Calculated properties

According to MACE-MPA-0 (machine-learned potential), monoclinic SrH2PbO2BrCl (Cm, #8) has a volume per atom of 19.5 Å³ per atom. According to HSE06, cubic Pd3Si (Pm-3m, #221) has a mean density of states in a window of roughly ±0.2 eV centred on EF of 0.230 states/eV per atom, an average band velocity magnitude at EF of 2.941 10⁵ m/s, an arithmetic mean of the Voigt and Reuss shear moduli of 69.95 GPa, an isotropic Young's modulus in the Voigt–Reuss–Hill (VRH) scheme of 187.3 GPa, an elastic stiffness coefficient c11 of 264.2 GPa and an elastic stiffness coefficient c12 of 159.2 GPa. According to LDA, monoclinic Zn3PBrI2 (Pm, #6) has a reciprocal of the direction-averaged inverse hole effective mass of 0.446 m0. At the PBEsol level, MgCd4SeTe4 (Imm2) shows a reciprocal of the direction-averaged inverse hole effective mass of 0.218 m0, an arithmetic mean of the Voigt and Reuss shear moduli of 13.64 GPa, an isotropic Young's modulus in the Voigt–Reuss–Hill (VRH) scheme of 36.92 GPa, a Poisson's ratio (Voigt–Reuss–Hill average) of 0.353 and a longitudinal acoustic velocity (polycrystalline average) of 3.338 km/s. According to PBEsol, orthorhombic TiTaSi2 (Pmn2_1, #31) has an electron-phonon resistivity at 300 K of 30.3 μΩ·cm. According to r2SCAN+D3(BJ)-ATM, cubic Rb6OTe2 (Fm-3m, #225) has a volume per atom of 36.8 Å³ per atom. Experimentally, Ni (Fm-3m) has an ordered moment of 0.62 μB (for Ni, neutron scattering). According to BEEF-vdW, hcp Ni (P63/mmc) has a mean density of states in a window of roughly ±0.2 eV centred on EF of 2.115 states/eV per atom, a spin polarization near EF of -84.51 % and a largest atomic spin magnetic moment of 0.624 μB. At the evGW0@r2SCAN level, BeZn3SeTe3 (R3m) shows a computed direct band gap of 2.336 eV. According to HSE06+BSE, orthorhombic AlKS2 (Ama2, #40) has a refractive index at 589 nm including excitonic effects of 2.014. At the r2SCAN+D3(BJ) level, tetragonal Ta2Se (P4/nmm, #129) (+2.4% uniaxial strain along [100], other dimensions held) shows an avg. NN distance rNN of 2.727 Å, a d_min(Ta–first shell) of 2.685 Å and a distance from Ta to its farthest first-shell neighbor of 3.444 Å. According to MS-B86bl, tetragonal AlMn4C (I422, #97) has a formation energy of 0.46 eV/atom. At the r2SCAN level, tetragonal SnHfZr (P4/nmm, #129) shows a volume per atom of 22.7 Å³ per atom. According to r2SCAN, ScCuGa2 (R-3m) has a ρ0λ within the basal plane of 11.88 10⁻¹⁶ Ω m² and a ρλ along the c-axis of 15.33 10⁻¹⁶ Ω m². According to WC, monoclinic CdLi2SiSe3Te (Cm, #8) has a reciprocal of the direction-averaged inverse hole effective mass of 0.910 m0. At the LDA level, rhombohedral RhCdF6 (R-3, #148) shows a mean density of states in a window of roughly ±0.2 eV centred on EF of 0.850 states/eV per atom, a spin polarization near EF of -92.44 % and a largest atomic spin magnetic moment of 0.518 μB. At the rVV10 level, monoclinic Ta2PdS4Se2 (C2/m, #12) shows a min. optical phonon freq. at Γ (imag. as negative) of 60.98 cm⁻¹. According to CAM-B3LYP, Rb2K2SeS (Pmn21) (+1% biaxial strain in the (010) plane, other dimensions held) has a computed band-gap energy of 5.64 eV. At the r2SCAN level, cubic Pd2ScY (Fm-3m, #225) (on the lattice of YScCu2) shows an avg. NN distance rNN of 2.907 Å and a mean distance d_avg of the 8 nearest atoms from the Pd site of 2.907 Å. According to SevenNet-0+D3(BJ) (machine-learned potential), trigonal In2NP (P3m1, #156) (+1.5% biaxial strain in the (0001) plane, other dimensions held) (remark: without LO-TO splitting) has a maximum zone-center phonon frequency (no LO-TO splitting) of 466 cm⁻¹. At the PET-OMAD-S (machine-learned potential) level, orthorhombic PtTaSi (Pnma, #62) shows a bulk elastic modulus of 214 GPa. According to PBEsol, tetragonal TaLaGe (P4/nmm, #129) (on the lattice of LaZrGe) has a ρλ along the c-axis of 40.84 10⁻¹⁶ Ω m². At the r2SCAN level, trigonal CdAs2 (P-3m1, #164) shows a volume per atom of 22.0 Å³ per atom. At the PBEsol level, cubic Zn4ScCa (F-43m, #216) shows a mean density of states in a window of roughly ±0.2 eV centred on EF of 0.491 states/eV per atom, an arithmetic mean of the Voigt and Reuss shear moduli of 45.10 GPa, an isotropic Young's modulus in the Voigt–Reuss–Hill (VRH) scheme of 111.9 GPa, an elastic stiffness coefficient c11 of 124.1 GPa, an elastic stiffness coefficient c12 of 45.91 GPa and an elastic stiffness coefficient c44 of 49.62 GPa. According to PBEsol, trigonal RuTi2NbN4 (P3m1, #156) has a volume per atom of 9.8 Å³ per atom.